First-principles data

Q: What does r²SCAN give for CaLaAg$_2$ [Fm$\bar{3}$m, #225]?
A: The reflectance at a wavelength of 450 nm is 45 %, the reflectance at a wavelength of 550 nm is 42 %, the reflectance at a wavelength of 633 nm is 37 % and the reflectance at a wavelength of 650 nm is 40 %.

Task: estimate the r²SCAN result for Ca3Mg2Ag6 [Im-3m].
Answer: V$_{zz}$(Ca) 1.46 ×10²¹ V/m², Ca-site field-gradient asymmetry parameter 0.00, Ca NQCC (absolute value) 1.45 MHz, maximum calcium nuclear quadrupole resonance (NQR) frequency 0.310 MHz, V$_{zz}$(Mg) 1.67 ×10²¹ V/m² and Mg-site field-gradient asymmetry parameter 0.00

Task: estimate the r²SCAN result for Ba$_5$Ir$_2$ [C2/c, #15].
Answer: elastic constant C$_{11}$ 30.3 GPa, elastic constant C$_{12}$ 14.2 GPa, elastic constant C$_{13}$ 15.7 GPa, elastic constant C$_{22}$ 37.0 GPa, elastic constant C$_{23}$ 14.0 GPa and elastic constant C$_{33}$ 37.4 GPa

Task: estimate the r²SCAN result for VAuGa$_2$ [P4/mmm, #123].
Answer: V spin moment magnitude (with SOC) 1.81 μB

Q: What does r²SCAN give for CoNiCuGe$_2$ [Pmma, #51]?
A: The Ni NQCC (absolute value) is 3.96 MHz, the maximum nickel nuclear quadrupole resonance (NQR) frequency is 2.22 MHz, the V$_{zz}$(Cu) is 3.94 ×10²¹ V/m², the Cu-site field-gradient asymmetry parameter is 0.40, the Cu NQCC (absolute value) is 21.0 MHz and the maximum copper nuclear quadrupole resonance (NQR) frequency is 10.8 MHz.

Q: What does HSE06 give for barium indate (Ba$_2$In$_2$O$_5$) [C2/m, #12]?
A: The calculated E$_g$ (direct) is 3.28 eV and the calculated band-gap energy (incl. SOC) is 3.17 eV.
Experimentally, Ba2In2O5 (Ima2) has an optical gap of 2.94 eV (at an unstated temperature, by diffuse reflectance spectroscopy, on a polycrystal).

Task: estimate the r²SCAN result for C$_{11}$H$_7$ClFN$_3$O [Cc, #9].
Answer: r2SCAN band gap before spin-orbit correction 2.52 eV

Task: estimate the r²SCAN result for NiPdGa [P4/nmm, #129].
Answer: average QTAIM charge of Ni -0.14 e, average QTAIM charge of Pd -0.34 e and average QTAIM charge of Ga 0.48 e